When hafnium(IV) telluride [R-3m] is calculated with r2SCAN+D4, the volume is 32 Å³/atom.

We ran HSE06 on Sn2CuLiTe2Se [R3m] and found that its volume is 26 Å³/atom.

When delta-tungsten mononitride (no spin) is calculated with r²SCAN, the volume is 10 Å³/atom. Experiment gives WN (P-6m2) a volume of 10.23 Å³/atom (diffraction).

We ran r2SCAN+rVV10 on HoRb5O4 [Pmmn] and found that its volume is 24 Å³/atom.